Computed values

With r2SCAN meta-GGA, we obtain for the (110) antifluorite Li2S surface (6.1-Å-thick slab) a theoretical smallest direct gap of 3.834 eV. With HSE06@PBE, we obtain for the (10-10) surface of wurtzite SiGe (P63mc) (10.2 Å film, hydrogen-capped) (remark: doubtful: the k-mesh, or the interpolation on it, may be too coarse) a theoretical smallest direct gap of 1.469 eV. Calculations on skippenite (Bi2Se2Te) (R-3m) with DFT (PBE) yield a theoretical smallest direct gap of 0.711 eV. In experiments on Bi2Se2Te (alloy, R-3m), the band gap is 0.25 eV (ARPES at 10-80 K). With HSE06@PBE, we obtain for a sheet of WSeTe (P-3m1) (2 layers) a theoretical smallest direct gap of 1.916 eV. With DFT-LDA, we obtain for the (11-20) ordered In0.6Al0.4As surface (R3m) (4.2-Å-thick slab) a theoretical smallest direct gap of 1.877 eV. With PBE+D4, we obtain for Sb2SeTe2 (R-3m) (remark: doubtful: the gap is so narrow that the bands may be crossed or inverted) a theoretical smallest direct gap of 0.033 eV. When Sb2SeTe2 (alloy, R-3m) is measured, the band gap is 0.42 eV (98 K, FTIR). With HSE06@PBE, we obtain for the (100) ordered In0.5Ga0.5N surface (Pmn21) (5.0-Å-thick slab) a theoretical smallest direct gap of 1.636 eV. When In0.5Ga0.5N (alloy, wurtzite, P63mc) is measured, the band gap is 1.75 eV (film, 295 K, optical absorption). Calculations on the (110) PbYPS surface (P4/mmm) (5.8-Å-thick slab) with DFT (PBE) yield a theoretical smallest direct gap of 0.551 eV. With HSE06@PBE, we obtain for a thin film exposing the (110) face of BaCl2 (thickness ≈ 10 Å) a theoretical smallest direct gap of 6.031 eV. With HSE06 hybrid DFT, we obtain for the (110) chalcopyrite InCuSe2 surface (4.1-Å-thick slab) a theoretical smallest direct gap of 2.126 eV. In experiments on bulk InCuSe2 (I-42d), the band gap is 1.0 eV. With PBE0@PBE, we obtain for ordered SnSe0.5S1.5 (P-3m1) a theoretical smallest direct gap of 2.634 eV. With DFT (PBE), we obtain for rh-In2O3 a theoretical smallest direct gap of 1.258 eV. Experimentally, In2O3 (cubic, Ia-3) has a band gap of 2.8 eV (direct). With HSE06@PBE, we obtain for the (11-20) surface of SiSn (P63mc) (8.5 Å film, hydrogen-capped) a theoretical smallest direct gap of 2.345 eV. Calculations on the (110) surface of diamond cubic Si (Fd-3m) (11.5 Å film, hydrogen-capped) with HSE06 hybrid DFT yield a theoretical smallest direct gap of 1.622 eV. Experiment gives bulk Si (Fd-3m) a smallest direct gap of 3.5 eV (single crystal, approximate). With PW91, we obtain for a thin film exposing the (010) face of Al2GaAs3 (approximately 12 Å thick, {110} in cubic notation, with phosphorus replacing the outermost arsenic) a theoretical smallest direct gap of 1.468 eV. With HSE06@PBE, we obtain for a thin film exposing the (110) face of MgO (thickness ≈ 8 Å) a theoretical smallest direct gap of 4.720 eV. With PBE+D3(BJ), we obtain for a freestanding sheet of Sb2Se3 (Pnma) (1 ML) a theoretical smallest direct gap of 0.852 eV. When bulk Sb2Se3 (Pnma) is measured, the smallest direct gap is 1.22 eV. Calculations on the (010) surface of Cd2HgSTe2 (Imm2) (4.5 Å film) with DFT-LDA yield a theoretical smallest direct gap of 1.462 eV. Calculations on WMoO6 (Pmn21) with HSE06@PBE yield a theoretical smallest direct gap of 3.903 eV. Calculations on the (001) surface of SnGeO4 (P21/c) (10.2 Å film) with DFT (PBEsol) yield a theoretical smallest direct gap of 1.001 eV. With DFT (PBE), we obtain for a sheet of TiSnPtSe6 (Cm) (3 layers) a theoretical smallest direct gap of 0.509 eV. Calculations on the (100) ordered Cd0.5Hg0.5S surface (Pca21) (10.8-Å-thick slab) with DFT (PBE) yield a theoretical smallest direct gap of 1.157 eV. Calculations on the (11-20) AlGaNP surface (R3m) (7.0-Å-thick slab) with DFT (PBE) yield a theoretical smallest direct gap of 0.734 eV. Calculations on the (010) Sr2PbO4-type SnCd2O4 surface (10.0-Å-thick slab) with DFT-LDA yield a theoretical smallest direct gap of 0.653 eV. With HSE06@PBE, we obtain for SnZnO3 (C2/m) a theoretical smallest direct gap of 2.777 eV. In the lab, SnZnO3 (R-3) shows an optical gap of 3.7 eV (at an unstated temperature, by optical absorption). Calculations on the (110) anatase-type ZrO2 surface (I41/amd) (4.2-Å-thick slab) with DFT (PBEsol) yield a theoretical smallest direct gap of 2.723 eV. Measurements on bulk ZrO2 (monoclinic, P21/c) find a smallest direct gap of 5.3 eV (electron energy loss spectroscopy). Calculations on a freestanding sheet of GeSb2Te4 (R3m) (1 ML) with rev-vdW-DF2 yield a theoretical smallest direct gap of 0.580 eV. With DFT (PBEsol), we obtain for the (0001) β-Si3N4 surface (P63/m) (5.9-Å-thick slab) a theoretical smallest direct gap of 2.264 eV. In experiments on bulk Si3N4 (γ, spinel, Fd-3m), the band gap is 5.05 eV (direct). Calculations on a freestanding sheet of orthorhombic GeS (Pnma) (2L) with HSE06@PBE yield a theoretical smallest direct gap of 2.111 eV. When bulk GeS (Pnma) is measured, the smallest direct gap is 1.59 eV (single crystal, 295 K, photoreflectance). With PBE+D3(BJ), we obtain for BiSbS3 (Cm) a theoretical smallest direct gap of 0.622 eV. With HSE06+D3(BJ), we obtain for a freestanding sheet of BiSbTe3 (R3m) (2L) a theoretical smallest direct gap of 0.729 eV. Calculations on a freestanding sheet of ordered AlTe0.5Se0.5 (R3m) (1 ML) with vdW-DF-cx yield a theoretical smallest direct gap of 1.963 eV.